First-principles data

compound & space group & system & expt. & functional & result \\
\hline
NiK$_2$Cl$_6$ & Fm$\bar{3}$m, #225 & - & - & r2SCAN+rVV10 with independent particles and r2SCAN+rVV10's gap & high-frequency dielectric constant ε$_∞$ in the independent-particle approximation 5.92; polarization-dependent absorption edge shift 0.00 eV \\
LiAu(OH)2 & Ibam & - & - & r2SCAN+D4 & cell volume per atom 11.0 A^3/atom \\
chalcopyrite ZnGeAs2 & I-42d & - & band gap 1.15 eV (chalcopyrite, 300 K) & DFT-r2SCAN & calculated bandgap 0.56 eV \\
Sr(BF4)2 & I4/m & - & Sr(BF4)2 (Pbca): volume 11.90 Å³/atom (200 K, diffraction) & r2SCAN+rVV10 & cell volume per atom 15.4 A^3/atom \\
AuReP$_4$ & C2/m, #12 & - & - & DFT-HSE06 & calculated bandgap 0.00 eV \\
Pb$_2$TeI$_2$ & P$\bar{3}$m1, #164 & - & - & vdW-DF3-opt2 & cell volume per atom 39.1 A^3/atom \\
WKSbO$_6$ & Imma, #74 & - & - & DFT-r2SCAN & cell volume per atom 15.0 A^3/atom \\
LiCN$_2$H & R3, #146 & - & - & DFT-HSE06 & calculated bandgap 4.98 eV \\
GaCsS$_3$ & Cc, #9 & temperature: 300 & - & Boltzmann equation in PET-MAD, on a structure that the potential relaxed and DFT didn't & direction-averaged lattice thermal conductivity at 300 K from the phonon BTE with a machine-learning interatomic potential 0.38 W/m-K; lattice thermal conductivity (LTC) along the highest-LTC direction, MLFF-based BTE, 300 K 0.59 W/m-K; phonon thermal conductivity κ$_{ph}$ in the direction where it is lowest, from the Boltzmann equation with an ML potential at 300 K 0.25 W/m-K; ratio of largest to smallest principal lattice thermal conductivity at 300 K from the phonon Boltzmann equation with a machine-learnt potential 2.38; Tr(κ$_L$)/3 of the isotope-pure crystal at 300 K from the phonon Boltzmann equation with an ML interatomic potential 0.38 W/m-K; mean relative phonon linewidth at 300 K (BTE, machine-learning potential) 7.1 % \\
Li2WO4·H2O & P21 & - & - & DFT-r2SCAN & calculated bandgap 5.78 eV \\
Rb3AuPb4H2 & P-4m2 & - & - & r2SCAN with spin-orbit coupling & valley splitting at the valence band maximum (r2SCAN) 0.000 meV \\
Na7InS3 & I4/mmm & - & - & DFT-r2SCAN & cell volume per atom 23.7 A^3/atom \\
Rb2NaTlF6 & Fm-3m & - & - & DFT-r2SCAN & cell volume per atom 17.0 A^3/atom \\
GaAl$_2$AsS$_3$ & #25 & - & - & an independent-particle absorption spectrum (r2SCAN+rVV10, shifted to HSE06's gap) & birefringence Δn at 589 nm 0.031; index of refraction n for 589 nm light 2.50; calculated optical absorption edge minus bandgap 0.50 eV \\
PtLi$_3$Si & P6$_3$/mmc, #194 & - & - & DFT-r2SCAN & D$_{calc}$ 5.36 g/cm³; energy above the lowest-energy combination of other phases -28 meV/atom; total DOS at the Fermi energy 0.20 per eV per atom \\
Na$_3$AsS$_4$ & Pmn2$_1$, #31 & - & - & DFT-PBEsol & D$_{calc}$ 2.40 g/cm³ \\